Computed values

## La2Cu2Sb3As (I4mm)
r2SCAN+rVV10 results
D_calc: 7.40 g/cm³
cohesive energy: 4.40 eV/atom
DOS at EF: 0.202 per eV per atom

## T′-La2CuO4 (I4/mmm)
DFT-PBE results
V/N: 14.6 Å³/atom
observed: La2CuO4 (Cmce): volume = 13.63 Å³/atom (diffraction)

## Cs2MnF4 (I4/mmm, no. 139)
r2SCAN+U results
D_calc: 4.77 g/cm³
E_compound − E_competing phases: -14 meV/atom

## Sr2YPO6 (Fm-3m, no. 225)
DFT-HSE06 results
theoretical direct gap Eg^dir: 6.31 eV

## GdCoSi3 (I4mm, no. 107)
DFT-r2SCAN results
D_calc: 6.39 g/cm³
E_compound − E_competing phases: -15 meV/atom
cohesive energy: 5.16 eV/atom
DOS at EF: 0.30 per eV per atom

## Cs3AgC4 (I-4m2)
DFT-PBEsol results
formation enthalpy: 0.40 eV/atom

## ordered MnSe0.4S0.6 (R3m, no. 160)
DFT-HSE06 results
largest atom-resolved magnetic moment: 4.34 μB
saturation magnetization: 0.00 T
energy change from FM to the most stable non-FM ordering: -105 meV per magnetic atom

## AlO(OH) (Fdd2)
DFT-HSE06 results
V/N: 6.9 Å³/atom
observed: AlO(OH) (Pnma): volume = 7.37 Å³/atom (diffraction)

## Tl3Zr2Br9 (P6_3/m, no. 176)
DD-r2SCANH with spin-orbit coupling results
offset of the lowest direct gap above the band gap computed with DD-r²SCANH: 0.02 eV

## ZnNi2O4 (I4_1/amd, no. 141)
DFT-HSE06 results
electronic band gap at the HSE06 level: 1.63 eV

## LiRuWO6 (P-31c, no. 163)
DFT-r2SCAN results
theoretical direct gap Eg^dir: 0.29 eV

## K7Mn2O6Br3 (Cm, no. 8)
DFT-r2SCAN results
formation enthalpy: -1.92 eV/atom

## BiCoF6 (P2/c), transition: Néel
r2SCAN+U fit to orders, Monte Carlo results
Néel temperature TN from a fit to the energies of magnetic orderings: 26 K

## NaPd2P2 (I4/mmm, no. 139)
DFT-r2SCAN results
formation enthalpy: -0.58 eV/atom

## Hf2CuSb3 (P-4m2, no. 115)
DFT-r2SCAN results
D_calc: 10.02 g/cm³
E_compound − E_competing phases: 50 meV/atom
cohesive energy: 4.44 eV/atom
DOS at EF: 0.49 per eV per atom

## Ta2CN2 (P-3m1, no. 164)
r2SCAN+rVV10 results
V/N: 12.4 Å³/atom

## Ni3Al7 (Im-3m)
PBEsol, Reuss's bound at 300 K results
PBEsol-calculated K_Reuss at 300 K: 118 GPa

## Rb2BaAs2 (R3m, no. 160)
DFT-HSE06 results
V/N: 39.1 Å³/atom

## BaSrIr4Ge4 (P4/mmm), no spin
DFT-r2SCAN results
shear modulus μ: 60 GPa
E: 147 GPa

## Cs3AlO3 (P2_1/c, no. 14)
G0W0 with the Bethe-Salpeter equation (from r2SCAN) results
theoretical optical bandgap at the G0W0/BSE level: 4.34 eV
lowest G₀W₀-BSE excitation energy at Q = 0: 4.34 eV
theoretical binding energy of the exciton associated with the optical gap: 0.55 eV

## BaCa2N2 (P-3m1, no. 164)
r2SCANh results
theoretical band gap: 2.01 eV

## NaTcAs (P4/nmm, no. 129)
r2SCAN+rVV10 results
remark: the magnetic order is undecided
largest atom-resolved magnetic moment: 0.70 μB
saturation magnetization: 0.00 T
spin polarization ratio at the Fermi energy (absolute value): 0.0 %
energy change from FM to the most stable non-FM ordering: -1 meV per magnetic atom

## ScGa (Cmcm, no. 63)
DFT-r2SCAN results
total magnetic moment per atom: 0.10 μ_B/atom

## LuMnPt (P-62m, no. 189)
DFT-r2SCAN results
D_calc: 12.20 g/cm³
cohesive energy: 5.34 eV/atom
DOS at EF: 0.62 per eV per atom

## Li2MgGeS4 (Pc, no. 7)
DFT-r2SCAN results
total magnetic moment per atom: 0.00 μ_B/atom

## LiF·H2O (P2, no. 3)
r2SCAN+rVV10 results
theoretical direct gap Eg^dir: 6.98 eV

## MoKrI3 (P63/mmc)
r2SCAN+rVV10 results
largest atom-resolved magnetic moment: 2.12 μB
saturation magnetization: 0.00 T
energy change from FM to the most stable non-FM ordering: -183 meV per magnetic atom

## Mn2AlIrO6 (R3, no. 146)
r2SCAN+U results
V/N: 10.4 Å³/atom

## Li3AgGe (R-3m, no. 166)
r2SCAN+rVV10 results
V/N: 15.2 Å³/atom

## LiBC2O6 (C2)
DFT-HSE06 results
theoretical band gap: 7.88 eV

## kalsilite-type KFeSiO4
r2SCAN+U results
D_calc: 2.89 g/cm³
E_compound − E_competing phases: -14 meV/atom

## Na2Ni12As7 (P-6)
DFT-r2SCAN results
theoretical band gap: 0.00 eV